* AlFe (Pm-3m): PBEsol theoretical band gap 0.00 eV; vs measured: band gap = 0 eV (metallic, no gap)